Simulation summary

[RPA@r2SCAN] RuGeO4 [Cmmm, orthorhombic]: formation energy from the elements = -1.34 eV atom⁻¹
[EV93] LiTlTiF6 [P312, trigonal]: directional harmonic mean hole mass ⟨1/mh*⟩⁻¹ = 1.316 m_e
[AM05] MnRhNiIn [Pmmm, orthorhombic] (remark: doubtful: it includes the strain energy of another functional's geometry): formation energy from the elements = -0.10 eV atom⁻¹
[GW (G0W0 from PBEsol)] Ta2AuAl [I4/mmm, tetragonal]: average DOS within approximately ±0.2 eV of the Fermi level = 0.473 states/eV per atom, mean Fermi velocity ⟨vF⟩ = 5.139 10⁵ m/s
[r2SCAN] FeRhNi4 [Amm2], +2% biaxial strain in the (001) plane: magnetization M = 1.12 μ_B/atom
[PET-OMat-S (machine-learned potential)] Mg3Nb6O11 [P-3m1, trigonal], biaxial ε∥ = +0.75%, (10-10) plane: V/N = 12.4 A^3/atom; vs experimental value: unstrained Mg3Nb6O11 (P-3m1): volume 11.80 Å³/atom (diffraction)
[r2SCAN+D4] CBrN [R3m]: calculated minimum direct energy gap = 5.669 eV
[r2SCAN] Ga4NAs3 [Cm]: average DOS within approximately ±0.2 eV of the Fermi level = 0.029 states/eV per atom
[rVV10] CF2OS [P21/c, monoclinic] (remark: doubtful): a = 5.717 Å, lattice constant c = 6.478 Å
[TM] ZrNbCN [Pmma]: average DOS within approximately ±0.2 eV of the Fermi level = 0.236 states/eV per atom
[PBE+U] KNi3F10 [I-42m, tetragonal]: magnetization M = 0.00 μ_B/atom
[HSE06] C4H7I2NS2 [Cc, monoclinic], uniaxial [010] strain of +2.4%, laterally clamped: calculated Eg = 3.18 eV
[HSE06+D3(BJ)] PbP [R-3m, rhombohedral]: average DOS within approximately ±0.2 eV of the Fermi level = 0.179 states/eV per atom, mean Fermi velocity ⟨vF⟩ = 7.767 10⁵ m/s
[HSE06] FeCo3Pt3 [Cm, monoclinic]: average DOS within approximately ±0.2 eV of the Fermi level = 0.311 states/eV per atom, spin polarization around the Fermi energy = -22.00 %, maximum spin magnetic moment on a single atom = 3.414 μB
[r2SCAN] Ca3Ga4Si2 [C2/m, monoclinic]: average DOS within approximately ±0.2 eV of the Fermi level = 0.266 states/eV per atom
[SevenNet-l3i5 (machine-learned potential)] YCuS2 [P3m1, trigonal]: elastic-constant Debye temperature TD = 299.8 K
[TM] Ba2BiI [P4/mmm, tetragonal]: average DOS within approximately ±0.2 eV of the Fermi level = 0.205 states/eV per atom, mean Fermi velocity ⟨vF⟩ = 3.211 10⁵ m/s
[PBEsol] VWFe [P4/nmm]: magnetization M = 0.54 μ_B/atom
[r2SCAN] WAlCu [I4mm, tetragonal] (remark: doubtful: two programs disagree under PBEsol): 589 nm refractive index = 3.932, k at 193 nm = 2.269
[LDA] C12H12F4CuN2 [P-1, triclinic] (remark: doubtful: the run may have ended in a false, metastable or unconverged electronic or spin state): magnetization M = 0.00 μ_B/atom
[r2SCAN] Na3Cu3Sb2Se2S6 [P1, triclinic]: V/N = 23.9 A^3/atom
[optPBE-vdW] ZnN6 [C2, monoclinic], biaxial ε∥ = -1%, (001) plane (remark: doubtful): electron effective mass m* = 1.74 m_e
[PET-OMat-S (machine-learned potential)] BaSn [Cmcm]: V/N = 40.8 A^3/atom; vs experimental value: volume 38.53 Å³/atom (diffraction)
[r2SCAN] MgLaPt [C2/m, monoclinic], under an applied pressure of 2 GPa: a = 11.45 Å, cell parameter along the b axis = 4.732 Å, lattice constant c = 5.479 Å, ρ = 8.175 g/cm^3, avg. NN distance rNN = 2.708 Å, Pt-site bond length averaged over the 9 nearest neighbours = 2.945 Å
[r2SCAN+D3(BJ)] C14H8Se2 [Pbca], at 4 GPa: electron effective mass m* = 1.42 m_e
[HSEsol] Co3Pt3Cu [Cm, monoclinic], [001]–[010] shear strain: +6.75%: calculated Eg = 0.00 eV
[HSE06] Pd2NiSi4 [C2/m, monoclinic], uniaxially strained by -0.8% along [100]: calculated Eg = 0.00 eV
[BLYP] CsAgCdS2 [I-4m2, tetragonal]: formation energy from the elements = -0.80 eV atom⁻¹
[PBEsol] ZnInGeAs3 [Cm, monoclinic], biaxial ε∥ = +1.5%, (001) plane: average DOS within approximately ±0.2 eV of the Fermi level = 0.050 states/eV per atom, strain energy = 3.484 meV atom⁻¹, mean biaxial stress (tension positive) = 1.531 GPa
[PBEsol] B2PAs [I-42d, tetragonal]: calculated minimum direct energy gap = 1.260 eV
[MACE-MPA-0 (machine-learned potential)] Fe2PtPd4Ni5 [Pm, monoclinic], biaxial ε∥ = +2.25%, (001) plane: strain energy = 11.83 meV atom⁻¹, mean biaxial stress (tension positive) = 6.234 GPa
[AM05] MnGe [P6/mmm, hexagonal], collinear AFM, moments changing sign from one (0001) plane to the next (remark: doubtful: it includes the strain energy of another functional's geometry): energy referenced to the solution from a ferromagnetic initial guess = 23.01 meV per Mn atom